{"compound": "Sb2B3N5", "space_group": "R3m", "system": "at 10 GPa", "method": "r2SCAN", "volume [Å³/atom]": 9.1}
{"compound": "ordered Nb0.5Ta1.5Pt", "space_group": "No. 26", "method": "PET-OMat-S (machine-learned potential)", "volume [Å³/atom]": 17.6}
{"compound": "Rb3K3Au2O2", "space_group": "P-4m2", "method": "PBE", "volume [Å³/atom]": 32.8}
{"compound": "Hg2Pt", "space_group": "No. 123", "system": "-3% uniaxial strain parallel to [110]", "method": "PET-MAD-S 1.6 (machine-learned potential)", "volume [Å³/atom]": 22.2, "observed": "unstrained Hg2Pt (P4/mmm): volume = 21.33 Å³/atom (diffraction)"}
{"compound": "CuAuCo", "space_group": "No. 156", "method": "PET-OMat-S (machine-learned potential)", "volume [Å³/atom]": 13.9}
{"compound": "cubic BaZrO3", "space_group": "Pm-3m", "system": "started as P4mm", "method": "SevenNet-l3i5 (machine-learned potential)", "volume [Å³/atom]": 15.4, "observed": "volume = 14.73 Å³/atom (diffraction)"}
{"compound": "Ge2C", "space_group": "No. 156", "method": "GFN1-xTB (tight binding)", "volume [Å³/atom]": 16.3}
{"compound": "Ag9InBi2", "space_group": "P-6m2", "method": "PBE", "volume [Å³/atom]": 21.1}
{"compound": "Pd", "space_group": "No. 225", "method": "PBE", "volume [Å³/atom]": 15.3, "observed": "volume = 14.75 Å³/atom (diffraction)"}
{"compound": "Al2B2Sb3P", "space_group": "No. 187", "method": "LDA", "volume [Å³/atom]": 19.8}
{"compound": "GeHfN2", "space_group": "R-3m", "method": "SevenNet-l3i5 (machine-learned potential)", "volume [Å³/atom]": 13.1}
{"compound": "PbCuTiO4", "space_group": "I4mm", "method": "SevenNet-0 (machine-learned potential)", "volume [Å³/atom]": 13.3}
{"compound": "HfTa3C2N2", "space_group": "P3m1", "method": "SevenNet-l3i5 (machine-learned potential)", "volume [Å³/atom]": 11.7}
{"compound": "SnS", "space_group": "No. 31", "method": "LDA", "remark": "doubtful", "volume [Å³/atom]": 23.1, "observed": "SnS (Pnma): volume = 24.54 Å³/atom (diffraction)"}
{"compound": "ordered Ta0.5Nb0.5W", "space_group": "No. 12", "system": "C2/m-ordered, unlike-pair fraction 44%", "method": "PET-MAD-S 1.6 (machine-learned potential)", "volume [Å³/atom]": 16.9}
{"compound": "SnHfS4", "space_group": "No. 65", "system": "pressurized to 1.5 GPa", "method": "PET-MAD-S 1.6 (machine-learned potential)", "volume [Å³/atom]": 22.4}
{"compound": "BeCdSeTe", "space_group": "No. 156", "method": "PET-OMAD-S (machine-learned potential)", "volume [Å³/atom]": 24.9}
{"compound": "SnSbCl", "space_group": "P3m1", "method": "PET-OMAD-S (machine-learned potential)", "remark": "doubtful: it relaxed to a cell whose proportions differ from the given one's by over 8%", "volume [Å³/atom]": 28.3}
{"compound": "W2Ta2Se5Te3", "space_group": "No. 156", "system": "under biaxial strain of -1.5% in the (0001) plane", "method": "PBE+D3(BJ)", "volume [Å³/atom]": 21.6}
{"compound": "ordered GaP0.8As0.2", "space_group": "No. 119", "method": "WC", "volume [Å³/atom]": 21.0}
{"compound": "ZrSSe", "space_group": "No. 186", "method": "LDA+SOC", "volume [Å³/atom]": 22.1}
{"compound": "Sn8CuAu", "space_group": "No. 21", "system": "under biaxial strain of +0.5% in the (001) plane", "method": "SevenNet-l3i5 (machine-learned potential)", "volume [Å³/atom]": 25.6}
{"compound": "NbZrPb2O6", "space_group": "No. 123", "method": "MACE-MPA-0 (machine-learned potential)", "volume [Å³/atom]": 14.4}
{"compound": "LuLaCO", "space_group": "No. 160", "system": "-1.5% uniaxial strain parallel to [0001]", "method": "PBEsol", "volume [Å³/atom]": 15.9}